At the r2SCAN+D4 level, Bi4Se3S3 [P2/m] shows a volume of 27.9 Å³ per atom. In the lab, Ta (Im-3m) shows a volume of 18.01 Å³/atom (diffraction). At the PW91 level, α-tantalum shows a volume of 18.3 Å³ per atom. According to DFT-PBE, Pb2ZrTiO6 [P4mm] has a volume of 14.2 Å³ per atom. Measurements on CaCd2P2 (P-3m1) find a volume of 22.28 Å³/atom (diffraction). According to PET-OMat-S (machine-learned potential), CaCd2P2 [P-3m1] has a volume of 22.8 Å³ per atom. In experiments on IrSn2 (Fm-3m), the volume is 21.22 Å³/atom (diffraction). According to DFT-PBEsol, IrSn2 [Fm-3m] has a volume of 21.2 Å³ per atom. According to MACE-MPA-0 (machine-learned potential), Mo2AsP [Pmn21] has a volume of 15.4 Å³ per atom. According to rigid-ion Morse (force field), Ba2TiSnO6 [Fm-3m] has a volume of 13.4 Å³ per atom. According to PET-OMat-S (machine-learned potential), PtPdGe2 [P21/m] has a volume of 16.8 Å³ per atom. At the PBE+D3(BJ) level, tetragonal LaOBiS2 shows a volume of 22.5 Å³ per atom. At the DFT-PBEsol level, ScInGa2O6 [P-3m1] shows a volume of 11.2 Å³ per atom. According to DFT (LDA), Cu4Br3Cl [P-43m] has a volume of 20.5 Å³ per atom. According to WC, Ba2BiSbO4Cl2 [Amm2] has a volume of 21.0 Å³ per atom.